DFT results

PET-OMat-S (machine-learned potential) predicts that ScPtF6 (space group P-1, no. 2) has an atomic volume of 15 A^3/atom.

Experiment gives unstrained Al5C3N (P63mc) a volume of 11.22 Å³/atom (diffraction). DFT-PBEsol predicts that Al5C3N (space group P63mc) (-3% biaxial strain in the (10-10) plane) has an atomic volume of 11 A^3/atom.

DFT (r2SCAN) predicts that NiPd2O4 (space group Cmmm, no. 65) has an atomic volume of 12 A^3/atom.

hybrid DFT (HSE06) gives ScRhPt2 (space group P4/mmm, no. 123) (uniaxial strain ε = +2% along [100]) an atomic volume of 15 A^3/atom.

DFT (LDA) gives ordered Sc0.5Al0.5N (space group R-3m, no. 166) an atomic volume of 10 A^3/atom.

In the lab, TiS (P63/mmc) shows a volume of 15.18 Å³/atom (diffraction). DFT (r2SCAN) predicts that TiS (space group P63/mmc) has an atomic volume of 15 A^3/atom.

PET-OMat-S (machine-learned potential) gives Zr2Ru3Si (space group R-3m, no. 166) an atomic volume of 16 A^3/atom.

r2SCAN+rVV10 gives ordered Zr2Ge0.5Si0.5 (space group I422, no. 97) an atomic volume of 20 A^3/atom.

MEAM (force field) predicts that PdAl2 (space group Fm-3m, no. 225) has an atomic volume of 16 A^3/atom.

MS2 predicts that Rh7Pt (space group Fm-3m) has an atomic volume of 14 A^3/atom.

In the lab, Sn (Fd-3m) shows a volume of 34.19 Å³/atom (diffraction). PBEsol+D3(BJ) gives α-Sn (space group Fd-3m) an atomic volume of 34 A^3/atom.

DFT (LDA) predicts that PbSnSSe (space group Pmm2, no. 25) has an atomic volume of 26 A^3/atom.